Simulation summary

compound  symmetry  method  calculated Eg (direct) [eV]  expt.
Zn3CdO4  P-43m  HSE06@PBE  1.947  Zn3CdO4 (alloy, P63mc): band gap 2.46 eV (film, near-band-edge luminescence)